DFT results

Within r2SCAN meta-GGA, Sc₄Ge₂N (I4/mmm, No. 139) is found to have a mean atomic volume of 18.4 Å^3/atom.
Within r2SCAN meta-GGA, cadmium tin arsenide (Amm2, No. 38) is found to have an enthalpy of formation of -0.14 eV per atom. As measured, CdSnAs2 (I-42d) has a formation enthalpy of -0.157 eV/atom.
Al₃NiPt intermetallic (P3m1, No. 156) was studied in DFT (PBEsol), where its mean atomic volume equals 14.7 Å^3/atom.
Ti6CrSb2 (Amm2) (at 6 GPa) was studied in DFT (PBEsol), where its mean atomic volume equals 16.4 Å^3/atom.
Within PBEsol+D3(BJ), C₄H₁₅B₁₁Br₆Sn (P1̄, No. 2) is found to have an effective mass of electrons of 0.99 m_e.
Hf₃ZrRu₄ intermetallic (Fmmm, No. 69) was studied in DFT (PBEsol), where its enthalpy of formation equals -0.73 eV per atom.
chromium titanium niobium nitride (CrTi₂NbN₄) (I4̄m2, No. 119) was studied in RPA@PBEsol (remark: doubtful: it includes the strain energy of another functional's geometry), where its enthalpy of formation equals -1.24 eV per atom.
Within r2SCAN+D3(BJ), B₅N₃As₂ (Cm, No. 8) (remark: doubtful: it includes the strain energy of another functional's geometry) is found to have an enthalpy of formation of -0.28 eV per atom.
Li₂CdIn intermetallic (F4̄3m, No. 216) was studied in DFT-LDA (remark: without LO-TO splitting), where its maximum zone-center phonon frequency (no LO-TO splitting) equals 331 cm-1.
Ca₂IrPdZn intermetallic (Imm2, No. 44) was studied in optPBE-vdW (remark: doubtful: it includes the strain energy of another functional's geometry), where its enthalpy of formation equals -0.61 eV per atom.
cesium lanthanum zinc fluoride (CsLaZnF₆) (P312, No. 149) was studied in PET-MAD-S 1.6+D3(BJ) (machine-learned potential), where its c44 equals 12.31 GPa, its Poisson's ratio (Hill) equals 0.356, its longitudinal sound velocity v_l (polycrystalline) equals 3.243 km s⁻¹, its polycrystalline shear wave velocity equals 1.534 km s⁻¹ and its Debye temperature (elastic) equals 186.0 K.
Within DFT (PBEsol), calcium cerium palladium arsenide (CaCePd₂As₂) (Pmma, No. 51) is found to have a largest local spin magnetic moment μ_spin of 0.153 Bohr magnetons and a configurational energy (P3̄m1 ordering taken as zero) of 20.42 meV per atom.
Rh₆PdCu intermetallic (C2/m, No. 12) was studied in MACE-MPA-0 (machine-learned potential), where its G_VRH equals 104.6 GPa, its Young's modulus (Voigt–Reuss–Hill average) equals 272.4 GPa, its Poisson's ratio (Hill) equals 0.302, its longitudinal sound velocity v_l (polycrystalline) equals 5.625 km s⁻¹, its polycrystalline shear wave velocity equals 2.994 km s⁻¹ and its Debye temperature (elastic) equals 413.1 K.
ferrous pyrophosphate (C2/m, No. 12) (-0.5% uniaxial strain along [010]) was studied in TPSS, where its largest local spin magnetic moment μ_spin equals 3.624 Bohr magnetons.
yttrium cobalt arsenide (Y₃Co₄As₄) (Immm, No. 71) was studied in r2SCAN meta-GGA, where its computed bandgap equals 0.00 eV.
Within PET-OMat-S (machine-learned potential), Sc₃As₂S (P6₃/mmc, No. 194) is found to have a bulk modulus B_0 of 86 GPa.
Within r2SCAN meta-GGA, high-temperature barium metasilicate (-3.6% biaxial strain in the (100) plane) is found to have a hole eff. mass (directional harmonic avg.) of 6.841 m_e and a mean in-plane normal stress in the tension-positive convention of -4.456 GPa.
Within HSE06 hybrid DFT, manganese tin germanide (Mn₂SnGe) (I4mm, No. 107) (+3% biaxial strain in the (001) plane, other dimensions held) is found to have a computed bandgap of 0.00 eV.
rock-salt RbCl (Fm-3m) was studied in vdW-DF2, where its mean atomic volume equals 36.2 Å^3/atom. In the lab, it shows a volume of 35.60 Å³/atom (diffraction).
Within r2SCAN meta-GGA, cesium hexafluorobromate (R3̄m, No. 166) (on the lattice of CsClF6) is found to have a computed bandgap of 3.97 eV.
Within DFT (PBEsol), lead tin titanium oxide (Pb₂SnTiO₆) (P4/mmm, No. 123) is found to have an enthalpy of formation of -1.92 eV per atom.
Ti₄CoCu₃ intermetallic (I4mm, No. 107) (+1.6% biaxial strain in the (001) plane) was studied in DFT (PBEsol), where its mean atomic volume equals 13.7 Å^3/atom.
NiAl₄ intermetallic (I4/m, No. 87) (-1.2% biaxial strain in the (001) plane) was studied in HSE06 hybrid DFT, where its density of electronic states g(E) within roughly 0.2 eV on either side of the Fermi level equals 0.327 states/eV per atom, its E_strain equals 2.512 meV per atom and its mean in-plane normal stress in the tension-positive convention equals -2.780 GPa.
Within DFT (PBEsol), rhombohedral lanthanum gallate is found to have a static dielectric constant ε_0 of 34.5. As measured, LaGaO3 (distorted perovskite, Pnma) has a static permittivity of 25.